Calculations on Zn3Mg2S4Se(010) surface [Imm2, No. 44] (film 7.8 angstroms in thickness) with HISS yield a calculated band gap of 3.90 eV.

Calculations on Hf5MgN6 [C2/m, No. 12] with vdW-DF2 yield a calculated band gap of 0.00 eV.

Calculations on lanthanum monogermanide (LaGe) [P21/m, No. 11] with r2SCAN meta-GGA yield a calculated band gap of 0.00 eV. In experiments on LaGe (Pnma), the band gap is 0 eV (a metal, no gap).

Calculations on the (11-20) surface of CsMnBiCl6 [P312] (3.4 Å film) with AM05 yield a calculated band gap of 1.71 eV.

With DFT (PBEsol), we obtain for the (11-20) surface of YHf2N3 [P-3m1] (9.7 Å film) a calculated band gap of 0.00 eV.

With HSE06 hybrid DFT, we obtain for the (001) face of rubidium perrhenate (RbReO4) [I41/a, No. 88] (film 13.0 angstroms in thickness) a calculated band gap of 5.96 eV.

With HSEsol, we obtain for an ultrathin sheet of Bi3Te4 [R-3m, No. 166] (2-layer slab) a calculated band gap of 0.00 eV.

With HSE06 hybrid DFT, we obtain for BiY2Te(11-20) surface [R-3m, No. 166] (film 8.7 angstroms in thickness) a calculated band gap of 0.00 eV.

Calculations on AlInSc2N4(110) surface [P4mm, No. 99] (film 11.1 angstroms in thickness) with MS-PBEl yield a calculated band gap of 1.08 eV.

Calculations on TaHfGe [P4/nmm, No. 129] with HSE06 hybrid DFT yield a calculated band gap of 0.00 eV.

With HSE06 hybrid DFT, we obtain for rubidium manganese bromide (RbMnBr3) [P63/mmc, No. 194] (remark: not the ground state) a calculated band gap of 3.77 eV.

With HSE06 hybrid DFT, we obtain for the (001) face of copper(II) hexafluorozirconate (CuZrF6) [C2/m, No. 12] (film 8.3 angstroms in thickness) (remark: doubtful) a calculated band gap of 4.78 eV.

With HSE06 hybrid DFT, we obtain for SnZnCu2SeTe3(010) surface [Cm, No. 8] (film 8.5 angstroms in thickness) a calculated band gap of 1.71 eV.

With DFT (PBEsol), we obtain for Fe8N(101) surface [I4/mmm, No. 139] (film 8.3 angstroms in thickness) a calculated band gap of 0.00 eV.

Calculations on Ti6N5(110) surface [C2/m, No. 12] (film 4.3 angstroms in thickness) with HSE06 hybrid DFT yield a calculated band gap of 0.00 eV.

With HSE06 hybrid DFT, we obtain for Cd4TeSe2S [Cm] a calculated band gap of 1.44 eV.

With HSE06 hybrid DFT, we obtain for a film, in (10-10) orientation, of Y3Sb2Te (roughly 11 Å in thickness, a {211} face of the cubic parent, outermost yttrium substituted with lutetium) a calculated band gap of 0.00 eV.

With HSE06 hybrid DFT, we obtain for PtRh8(100) surface [I4/mmm, No. 139] (film 8.1 angstroms in thickness) a calculated band gap of 0.00 eV.

With HSE06 hybrid DFT, we obtain for YMg5Ca2(100) surface [I4/mmm, No. 139] (film 5.3 angstroms in thickness) a calculated band gap of 0.00 eV.

With rMGGAC, we obtain for Al2GaInSe6 [Cm, No. 8] a calculated band gap of 2.12 eV.

Calculations on an ultrathin sheet of 12H polytype of cadmium iodide [P-3m1, No. 164] (2-layer slab) with rev-vdW-DF2 yield a calculated band gap of 2.21 eV. In experiments on bulk CdI2 (phase not stated), the band gap is 3.1 eV (bulk).

Calculations on VNbHf2N4(010) surface [Cm, No. 8] (film 4.7 angstroms in thickness) with optPBE-vdW yield a calculated band gap of 0.00 eV.

With M06-SX, we obtain for Cs2CuMnI2Cl4 [Fmmm] a calculated band gap of 1.86 eV.

With r2SCAN meta-GGA, we obtain for GdSeO3Cl [Pnma, No. 62] a calculated band gap of 4.53 eV.